Simulation summary

Al5N3PAs [C222_1] | HSE | density: 3.357 g/cm³ | mean distance to the nearest neighbour: 2.061 Å | lattice constant a: 4.907 Å | lattice constant b: 23.23 Å | lattice constant c: 4.908 Å
Ce3FeSn intermetallic [Pm-3m] | GGA-PBEsol | density: 7.962 g/cm³ | mean distance to the nearest neighbour: 2.700 Å | lattice constant a: 4.988 Å | mean distance from the Ce site to its 2 nearest neighbours: 2.494 Å
Sc4La4Sb3As [Amm2] | GGA-PBEsol | density: 6.431 g/cm³ | mean distance to the nearest neighbour: 2.876 Å | lattice constant a: 6.042 Å | lattice constant b: 6.043 Å | lattice constant c: 16.63 Å | mean distance from the Sc site to its first shell of neighbours: 3.325 Å
MnNi5 [Cmmm] | GGA-PBEsol | density: 9.049 g/cm³ | mean distance to the nearest neighbour: 2.452 Å | lattice constant a: 3.484 Å | lattice constant b: 10.48 Å | lattice constant c: 3.502 Å | mean distance from the Ni site to its 12 nearest neighbours: 2.469 Å
Pb2ZnWO6 [Fm-3m] | r²SCAN | density: 9.818 g/cm³ | mean distance to the nearest neighbour: 2.122 Å | lattice constant a: 8.010 Å | mean distance from the Pb site to its 12 nearest neighbours: 2.833 Å
V2FeTeSe5 [Cm] | rVV10 | density: 5.804 g/cm³ | mean distance to the nearest neighbour: 2.479 Å | lattice constant a: 12.94 Å | lattice constant b: 3.299 Å | lattice constant c: 10.22 Å | β of the conventional cell: 116.9 °
lead cadmium tin telluride Pb3CdSnTe5 [R3m], ordered, space group R3m, 21% unlike pairs | r²SCAN | density: 7.520 g/cm³ | mean distance to the nearest neighbour: 3.182 Å | lattice constant a: 4.536 Å | lattice constant c: 110.8 Å
Ti6InSn intermetallic [Pm-3] | r²SCAN | density: 6.018 g/cm³ | mean distance to the nearest neighbour: 2.692 Å | lattice constant a: 5.238 Å | mean distance from the Ti site to its 14 nearest neighbours: 3.043 Å
strontium copper indium oxide SrCu3InO4 [Ama2] | r²SCAN | density: 6.246 g/cm³ | mean distance to the nearest neighbour: 2.075 Å | lattice constant a: 8.975 Å | lattice constant b: 9.271 Å | lattice constant c: 5.842 Å | mean distance from the O site to its first shell of neighbours: 2.122 Å
ruthenium titanium oxide RuTi2O6 [P312] | r²SCAN | density: 5.228 g/cm³ | mean distance to the nearest neighbour: 1.969 Å | lattice constant a: 4.928 Å | lattice constant c: 4.422 Å | mean distance from the Ru site to its 6 nearest neighbours: 1.985 Å
CaPdSn2 [Cmcm] | r²SCAN | density: 6.443 g/cm³ | mean distance to the nearest neighbour: 2.824 Å | lattice constant a: 4.428 Å | lattice constant b: 20.19 Å | lattice constant c: 4.426 Å | mean distance from the Ca site to its 15 nearest neighbours: 3.562 Å; vs measured: a = 4.427, b = 11.138, c = 7.456 Å (X-ray diffraction, on the paper's own axes)
Al5InP2As4 [Cm] | r²SCAN | density: 3.700 g/cm³ | mean distance to the nearest neighbour: 2.425 Å | lattice constant a: 17.50 Å | lattice constant b: 4.011 Å | lattice constant c: 8.035 Å | β of the conventional cell: 103.4 °